tetragonal TiH2 (space group #136) by PET-OMat-S (machine-learned potential) (remark: doubtful: it relaxed to a cell whose proportions differ from the given one's by over 8%) -> volume per atom 8.0 Å^3/atom; vs experimental value: TiH2 (Fm-3m): volume 7.42 Å³/atom (diffraction)
ilmenite-type ZnSiO3 (space group R-3) by rigid-ion Morse (force field) -> volume per atom 9.1 Å^3/atom; vs experimental value: ZnSiO3 (C2/c): volume 11.05 Å³/atom (diffraction)
rock-salt ZrC (space group Fm-3m) by GGA-PBE -> volume per atom 13.0 Å^3/atom; vs experimental value: volume 12.98 Å³/atom (298 K, diffraction)
antifluorite Li2S (space group Fm-3m), at 15 GPa by GGA-PBEsol -> volume per atom 12.0 Å^3/atom; vs experimental value: Li2S (Fm-3m) at ambient pressure: volume 15.62 Å³/atom (diffraction)
omeiite (OsAs2) (space group #58) by GGA-PBEsol -> volume per atom 16.9 Å^3/atom; vs experimental value: volume 16.82 Å³/atom (diffraction)
cubic ScZnSb (space group #216) by GGA-PBEsol -> volume per atom 21.7 Å^3/atom
GaBAs2 (space group P-4m2), -1.2% uniaxial strain along [110] by GGA-PBE -> volume per atom 18.5 Å^3/atom
wurtzite SiC, +1.5% biaxial strain parallel to (10-10) by GGA-PBEsol -> volume per atom 10.6 Å^3/atom; vs experimental value: unstrained SiC (P63mc): volume 10.34 Å³/atom (diffraction)
half-Heusler TiPdGe, under 20 GPa pressure by DFT-LDA -> volume per atom 15.0 Å^3/atom; vs experimental value: TiPdGe (P-62m) at ambient pressure: volume 15.52 Å³/atom (293 K, diffraction)
tetragonal ordered Mg0.75Zn0.25O (space group #123) by rigid-ion Morse (force field) -> volume per atom 9.4 Å^3/atom
In (space group I4/mmm) by PET-OMAD-S (machine-learned potential) (remark: doubtful) -> volume per atom 25.6 Å^3/atom; vs experimental value: volume 26.02 Å³/atom (diffraction)
NiH (space group Fm-3m) by GGA-PBE -> volume per atom 6.4 Å^3/atom
fluorite-type SrCl2 (space group Fm-3m) by PBE+D3 -> volume per atom 28.5 Å^3/atom; vs experimental value: volume 28.23 Å³/atom (diffraction)
α-Li2O, +2.4% biaxial strain parallel to (111) by r²SCAN -> volume per atom 8.2 Å^3/atom; vs experimental value: unstrained Li2O (Fm-3m): volume 8.22 Å³/atom (diffraction)
tetragonal Hf2Pd (space group #139), -1% biaxial strain parallel to (001) by GGA-PBEsol -> volume per atom 18.7 Å^3/atom; vs experimental value: unstrained Hf2Pd (I4/mmm): volume 19.48 Å³/atom (diffraction)
C15 ZrZn2 (space group #227) by PET-OMat-S (machine-learned potential) -> volume per atom 17.0 Å^3/atom; vs experimental value: volume 16.86 Å³/atom (diffraction)
hexagonal Lu (space group #194) by GGA-PBEsol -> volume per atom 27.5 Å^3/atom; vs experimental value: volume 29.69 Å³/atom (diffraction)
gamma-MoC (space group P-6m2) by PET-OMat-S (machine-learned potential) -> volume per atom 10.4 Å^3/atom
Heusler ScCu2In (space group Fm-3m) by DFT-LDA -> volume per atom 15.1 Å^3/atom; vs experimental value: volume 16.09 Å³/atom (diffraction)
cubic ordered Cd0.75Hg0.25Se (space group #215) by DFT-LDA -> volume per atom 27.5 Å^3/atom
LaPt5 (space group P6/mmm) by PET-OMAD-S (machine-learned potential) -> volume per atom 18.4 Å^3/atom; vs experimental value: volume 18.42 Å³/atom (diffraction)
CsCl-type ZrRu by GGA-PBE -> volume per atom 17.4 Å^3/atom; vs experimental value: volume 17.21 Å³/atom (diffraction)
tetragonal Ti2Cd (space group #139), +0.8% biaxial strain parallel to (001) by MACE-MPA-0 (machine-learned potential) -> volume per atom 18.4 Å^3/atom; vs experimental value: unstrained Ti2Cd (I4/mmm): volume 18.36 Å³/atom (diffraction)
NbGa3 (space group I4/mmm), +1.5% biaxial strain in the (001) plane by GGA-PBE -> volume per atom 16.6 Å^3/atom; vs experimental value: unstrained NbGa3 (I4/mmm): volume 15.69 Å³/atom (diffraction)
cubic Be2Ge (space group #225) by GGA-PBE -> volume per atom 13.0 Å^3/atom
rock-salt KBr (space group Fm-3m) by MS2 -> volume per atom 35.9 Å^3/atom; vs experimental value: volume 35.69 Å³/atom (diffraction)
B1 ScS, +2.25% uniaxial strain parallel to [110] by PET-MAD-S 1.6 (machine-learned potential) -> volume per atom 17.9 Å^3/atom; vs experimental value: unstrained ScS (Fm-3m): volume 17.23 Å³/atom (diffraction)
HfZrCN (space group P4/mmm) by SevenNet-0 (machine-learned potential) -> volume per atom 12.4 Å^3/atom
trigonal CaGaSiH (space group #156) by DFT-LDA -> volume per atom 15.8 Å^3/atom; vs experimental value: volume 17.26 Å³/atom (diffraction)
Zr2TiC3 (space group I4/mmm) by PET-OMAD-S (machine-learned potential) -> volume per atom 11.9 Å^3/atom
cubic ZnSe by GGA-PBEsol -> volume per atom 22.4 Å^3/atom; vs experimental value: volume 22.76 Å³/atom (diffraction)
hexagonal LaAlO3 (space group #187) by DFT-LDA -> volume per atom 16.0 Å^3/atom; vs experimental value: LaAlO3 (Pm-3m): volume 11.08 Å³/atom (diffraction)